Computed values

CoAg2Cu3 [P3m1] was studied in MACE-MPA-0 (machine-learned potential), where its elastic constant C44 equals 30.52 GPa, its Poisson's ratio (Hill average) equals 0.348, its longitudinal speed of sound in a polycrystal equals 4.251 km/s, its transverse speed of sound in a polycrystal equals 2.054 km/s and its elastic Debye temperature equals 284.6 K.

Within optB86b-vdW+SOC, FeCu2Ga [Fm-3m] (at 6 GPa) is found to have a density of states within about 0.2 eV of the Fermi level of 1.091 states/eV per atom, a largest spin moment on one atom of 2.575 μB and a largest orbital moment on one atom, in size of 0.112 μB.

Within GGA-PBEsol, MoP2 [C2/m] (+1.2% uniaxial strain along [001]) is found to have a density of states within about 0.2 eV of the Fermi level of 0.212 states/eV per atom, an energy relative to the unstrained cell of 2.003 meV/atom and a uniaxial stress, positive in tension of 3.829 GPa.

Within r²SCAN+D3(BJ)-ATM, C7H10NO5P [P-1] (at 2 GPa) is found to have a volume of 8.2 Å³/atom. As measured, C7H10NO5P (P-1) at ambient pressure has a volume of 9.23 Å³/atom (100 K, diffraction).

Within rVV10, C8H6N2O2Te4 [P-1] (+1% biaxial strain in the (010) plane) is found to have a calculated band gap of 0.00 eV.

Al2B3As3Sb2 [Imm2] (+1% uniaxial strain along [010]) was studied in r²SCAN, where its longest distance from Al to its first shell of neighbours equals 2.580 Å and its mean transverse strain equals -0.211 %.

Within DD-RSH-CAM, CsRb2Ag3As2 [R-3m] (-4.5% biaxial strain in the (0001) plane) is found to have a calculated smallest direct gap of 2.062 eV.

Ag5Te2Se [C2/c] was studied in GGA-PBEsol, where its formation energy equals 0.03 eV/atom.